Formula & Space group & Case & Theory & Result & lab value \\
\hline
Ti₃Co₃Ge₂Si & P6̄2m & -0.5% biaxial strain in the (0001) plane & LDA & net magnetic moment 0.00 μB/atom & - \\
SiSn & P6₃mc & - & PBEsol & density 4.527 g/cm³; mean distance to the nearest neighbour 2.592 Å; lattice constant a 4.225 Å; lattice constant c 6.965 Å; shortest distance from Sn to another atom 2.592 Å & - \\
W₂S₃Se & Pmm2 & +2% uniaxial strain along [001] & PET-OMAD-S+D3(BJ) (machine-learned potential) & energy relative to the unstrained cell 4.565 meV/atom; uniaxial stress, positive in tension 4.322 GPa & - \\
CoNi₇Al₈ & Pmmm & - & MACE-MPA-0 (machine-learned potential) & formation energy -0.65 eV/atom & - \\
SrAl2HfO6 & P4/mmm & - & PBEsol & volume 9.9 Å³/atom & - \\
β-Si3N4 & P63/m & +2.25% biaxial strain in the (11-20) plane & PBEsol & lowest optical phonon at the zone centre (negative if imaginary) 169.6 cm⁻¹; mean electronic relative permittivity 4.366; long-wavelength refractive index (mean over directions) 2.090 & Si3N4 (β, P63/m): refractive index 2.05 (at 589 nm, least principal value, depends strongly on additives or impurities); unstrained Si3N4 (P63/m): electronic permittivity 4 \\
tausonite (SrTiO₃) & - & +4.5% biaxial strain in the (001) plane, other dimensions held & r2SCAN+D3(BJ) & lowest optical phonon at the zone centre (negative if imaginary) -288.7 cm⁻¹; mean electronic relative permittivity 5.782 & unstrained SrTiO3 (Pm-3m): electronic permittivity 6.1 (from refractive index squared) \\
CuBiSbCl & P3m1 & - & PET-MAD-S 1.6+D3(BJ) (machine-learned potential) & lowest optical phonon at the zone centre (negative if imaginary) 41.90 cm⁻¹ & - \\